crystal, symmetry, case, method, volume [Å³/atom], measured
Ba3PbSn4O12, Pmm2, -, DFT-PBE, 15, -
SnGe2Te3, P4/mmm, -, DFT-r2SCAN, 29, -
rock-salt CdTe, Fm-3m, -, DFT-PBE, 29, CdTe (F-43m): volume = 34.01 Å³/atom (diffraction)
Hf2TiGeO8, Cm, -0.5% equibiaxial strain in (001), DFT-PBEsol, 13, -
MnTe, Fm-3m, -, DFT (LDA), 21, MnTe (P63/mmc): volume = 25.08 Å³/atom (diffraction)
h-BN, P6_3/mmc, -1% [1-100] uniaxial strain, rev-vdW-DF2, 9, unstrained BN (P63/mmc): volume = 9.04 Å³/atom (diffraction)
gamma-MgH2, -, -, DFT-PBEsol, 10, MgH2 (P42/mnm): volume = 10.27 Å³/atom (diffraction)
FePtNi6, P4/mmm, +2% uniaxial strain along [110], EAM (force field), 11, -